PdNi2CuIn2 (Cmmm, No. 65) | PET-OMat-S (machine-learned potential) | volume 17.5 Å³/atom
In8P3Sb5 (Cm, No. 8), Cm atomic arrangement with 54% mixed pairs | PET-OMat-S (machine-learned potential) | volume 32.4 Å³/atom
Sr2IrPt3In4 (P-4m2, No. 115), pressure: 3 GPa | r2SCAN | volume 22.3 Å³/atom
Rb2Li2ZrS4 (C222, No. 21) | PET-MAD-S 1.6+D3(BJ) (machine-learned potential) | volume 26.3 Å³/atom
CoPdAu2In (P3m1) | HSE06 | volume 18.5 Å³/atom
Mg3Cd2ZnSe6 (P3m1) | HSE06 | volume 26.7 Å³/atom
Fe3Co4Ga (P4/mmm, No. 123) | MACE-MPA-0 (machine-learned potential) | volume 11.8 Å³/atom
Pt2Zn4GaSi (P-6, No. 174) | PBEsol | volume 15.1 Å³/atom
ScCo2TaO6 (R3, No. 146) | r2SCAN (remark: doubtful: the cells may be in different spin or electronic states, so their differences needn't come from the stated change) | volume 10.6 Å³/atom
ZrGeO4 (R-3m, No. 166) | PBEsol | volume 10.0 Å³/atom [expt.: ZrGeO4 (I41/a): volume = 10.41 Å³/atom (diffraction)]
C18H8N4O2 (C2/m, No. 12), pressure: 4 GPa | r²SCAN+D3(BJ) | volume 8.3 Å³/atom [expt.: C18H8N4O2 (C2/m) at ambient pressure: volume = 10.04 Å³/atom (296 K, diffraction)]
Pd5AuSn3 (P63/mcm, No. 193), pressure: 5 GPa | PET-OMAD-S (machine-learned potential) | volume 16.3 Å³/atom
Na2UBr6 (Fm-3m, No. 225) | r2SCAN | volume 35.0 Å³/atom [expt.: Na2UBr6 (P-3m1): volume = 33.07 Å³/atom (diffraction)]
Ti2Si2MoC5 (P3m1, No. 156), P3m1 atomic arrangement with 0% mixed pairs | PET-MAD-S 1.6 (machine-learned potential) | volume 12.0 Å³/atom
HfTi3CN2 (P1, No. 1), under uniaxial strain of -0.8% in the [100] direction | r2SCAN | volume 11.6 Å³/atom
CoNi2Sn3 (P-3m1) | PBEsol | volume 15.3 Å³/atom
Ga3B2SbN3As3 (P31m) | r2SCAN | volume 14.9 Å³/atom
alpha-KrF2, pressure: 1 GPa | r²SCAN+D3(BJ) | volume 16.9 Å³/atom
ScPtCo2 (P4/mmm, No. 123) | SevenNet-0 (machine-learned potential) (remark: doubtful: it relaxed to a cell whose proportions differ from the given one's by over 8%) | volume 14.3 Å³/atom
BaIrSiO6 (P312) | r2SCAN | volume 13.9 Å³/atom
Zr6GaAl (P-6m2, No. 187) | MACE-MPA-0 (machine-learned potential) | volume 20.8 Å³/atom
Zr3TiSe8 (P-43m, No. 215) | MACE-MPA-0 (machine-learned potential) | volume 23.8 Å³/atom
AgGaSTe (P3m1, No. 156) | rev-vdW-DF2 | volume 23.6 Å³/atom
NbS (P-6m2, No. 187) | PBEsol | volume 15.1 Å³/atom [expt.: volume = 15.55 Å³/atom (diffraction)]
Li2LaRuO6 (Fm-3m, No. 225) | SCAN | volume 14.7 Å³/atom
Zr5NiZn4 (P4/mmm) | PBEsol | volume 17.4 Å³/atom
fcc Ar (Fm-3m), at 3 GPa | rVV10 | volume 26.6 Å³/atom
ZrPo (P63/mmc, No. 194), under uniaxial strain of +1% in the [1-100] direction | LDA | volume 25.1 Å³/atom [expt.: unstrained ZrPo (P63/mmc): volume = 24.30 Å³/atom (diffraction)]
VNi (P4/mmm, No. 123) | MACE-MPA-0 (machine-learned potential) | volume 12.1 Å³/atom
Mg3Ag2P2S (P4/mmm) | PET-OMAD-S (machine-learned potential) | volume 17.6 Å³/atom
Au3PdSn3 (R-3) | PET-OMat-S (machine-learned potential) | volume 23.4 Å³/atom
Zr8Mo (I4/mmm, No. 139) | HSE06 | volume 22.3 Å³/atom